Simulation summary

formula & symmetry & case & theory & remark & result & experiment \\
\hline
L21 TaNi2Ga & - & - & PBEsol & - & lowest zone-center optical phonon frequency (negative if imaginary) 139.0 cm⁻¹ & - \\
Al2SbAs & P4/mmm & +1.2% uniaxial strain along [110] & PBEsol & - & lowest zone-center optical phonon frequency (negative if imaginary) -66.60 cm⁻¹ & - \\
HfFe5 & #216 & at 2.5 GPa & PET-OMat-S (machine-learned potential) & - & lowest zone-center optical phonon frequency (negative if imaginary) 152.9 cm⁻¹ & - \\
B4AlSb3As2 & Imm2 & - & PBEsol & - & lowest zone-center optical phonon frequency (negative if imaginary) 60.25 cm⁻¹ & - \\
In2Al3As3Bi2 & R3m & - & PBEsol & - & lowest zone-center optical phonon frequency (negative if imaginary) 15.70 cm⁻¹ & - \\
Pd5SnSe2 & #139 & under biaxial strain of -1.5% in the (001) plane & rVV10 & - & lowest zone-center optical phonon frequency (negative if imaginary) 58.89 cm⁻¹ & - \\
2H-WS2 & #194 & shear strain of +2.25% between the [0001] and [1-100] directions & GFN1-xTB (tight binding) & doubtful: it relaxed to a cell whose proportions differ from the given one's by over 8% & lowest zone-center optical phonon frequency (negative if imaginary) 22.30 cm⁻¹ & - \\
A-type Y2O3 & P-3m1 & - & r2SCAN & - & lowest zone-center optical phonon frequency (negative if imaginary) 140.6 cm⁻¹; mean electronic dielectric constant ε∞ 4.112; polarization-averaged long-wavelength refractive index 2.028; birefringence (ne − no) -0.050 & Y2O3 (Ia-3): electronic permittivity = 3.64, refractive index = 1.89 (polycrystal, at 1060 nm) \\
TaAu & #123 & in the unit cell of TaPt & LDA & - & lowest zone-center optical phonon frequency (negative if imaginary) 127.3 cm⁻¹ & - \\
RbCdTlCl6 & #149 & - & LDA & doubtful: it relaxed to a cell whose proportions differ from the given one's by over 8% & lowest zone-center optical phonon frequency (negative if imaginary) 31.00 cm⁻¹ & - \\
MoWSi2C4 & #156 & - & HSE06 & - & lowest zone-center optical phonon frequency (negative if imaginary) 70.58 cm⁻¹ & - \\
AuIn & #141 & - & PET-MAD-S 1.6 (machine-learned potential) & - & lowest zone-center optical phonon frequency (negative if imaginary) 23.19 cm⁻¹ & - \\
MnAu5 & P-62m & +2.25% shear strain between [0001] and [1-100] & r2SCAN & - & lowest zone-center optical phonon frequency (negative if imaginary) 48.41 cm⁻¹ & - \\
ScZrAuZn & P4mm & - & MACE-MPA-0 (machine-learned potential) & - & lowest zone-center optical phonon frequency (negative if imaginary) 78.11 cm⁻¹ & - \\
CSi3 & P-6m2 & - & PET-MAD-S 1.6 (machine-learned potential) & - & lowest zone-center optical phonon frequency (negative if imaginary) 93.97 cm⁻¹ & - \\
CdSb2 & #98 & under biaxial strain of -1.5% in the (110) plane & r2SCAN & - & lowest zone-center optical phonon frequency (negative if imaginary) 36.36 cm⁻¹ & - \\